Computed values

formula; symmetry; system; method; average volume per atom [A^3/atom]; expt.
SrHfO3 (strontium hafnate); R3m, rhombohedral; -; RPBE; 15; -
HfMo5CN5; P3m1; -2.25% biaxial strain in the (0001) plane; PBE; 10; -
ordered WS1.25Se0.75; Pm, monoclinic; -; GFN1-xTB (tight binding); 18; -
NbS2; P-3m1; -; PBE+D3(BJ); 18; -
Cu2MnSnSe4 (copper manganese tin selenide); Pmm2, orthorhombic; -; PBE; 24; -
CaMnO3; Pm-3m; at 2.5 GPa; PBEsol; 10; -
HfSiTe (hafnium silicon telluride); P4/nmm, tetragonal; -; PBE+D3(BJ); 21; volume = 21.84 Å³/atom (diffraction)
In2Ga2AlN5; C2221; +0.5% uniaxial strain along [010]; PBE; 13; -
SiGe; I212121; -; GFN1-xTB (tight binding); 23; -
SrCaO2; P4/mmm; -; PET-OMat-S (machine-learned potential); 16; -
Ag2GeS3; Cmc21, orthorhombic; -; r²SCAN; 22; volume = 22.06 Å³/atom (diffraction)
Sr2HfRuO6; P4/mmm, tetragonal; -; rVV10; 14; -
NaLaHfSnO6; I-4, tetragonal; +1.6% uniaxial strain along [110]; PET-OMAD-S (machine-learned potential); 13; -
NaCl-type yttrium monoselenide; -; -; r²SCAN; 24; volume = 23.76 Å³/atom (diffraction)
fcc tin; -; -; PBEsol; 26; Sn (I41/amd): volume = 27.05 Å³/atom (diffraction)
AgBSi; P63/mmc, hexagonal; at 5 GPa; PBEsol; 13; -
L12 Fe3Pd; -; -; MACE-MPA-0 (machine-learned potential); 13; volume = 13.91 Å³/atom (diffraction)
Pt2BeAg; Fm-3m; -; r²SCAN; 14; -
AgCu2Al; Fm-3m, cubic; -; r²SCAN; 14; -
Zn2Re2O7; Fd-3m, cubic; -; PET-OMat-S (machine-learned potential); 12; -
InGa2PAs2; P3m1; -; PBEsol; 24; -
Ba2PbSnO6; P4/mmm, tetragonal; -; PBEsol; 15; -
ordered PbS0.25Se0.25Te0.5; C2/m, monoclinic; -; PBE; 32; -
hcp copper; -; +3% uniaxial strain along [11-20]; GFN1-xTB (tight binding); 14; unstrained Cu (Fm-3m): volume = 11.81 Å³/atom (diffraction)
Hg2Sn; Fm-3m, cubic; -; PBEsol; 27; -
HfVO4; P21/c; -; PBEsol; 11; -
MnFe3; Pmm2, orthorhombic; +0.8% biaxial strain in the (010) plane; PW91; 10; -
MoPd2Co3Si3; Amm2, orthorhombic; -; MACE-MPA-0 (machine-learned potential); 12; -
ZnSnO2; P4mm, tetragonal; -; LDA; 15; -
CsCl-type ZrRh; -; -; PBE; 18; volume = 17.89 Å³/atom (diffraction)
wüstite (ferrous oxide); -; +0.5% biaxial strain in the (001) plane; SevenNet-0 (machine-learned potential); 10; unstrained FeO (Fm-3m): volume = 10.12 Å³/atom (298 K, diffraction)
ordered In0.6Ga0.4P0.6As0.4; Imm2, orthorhombic; -; PBEsol; 24; -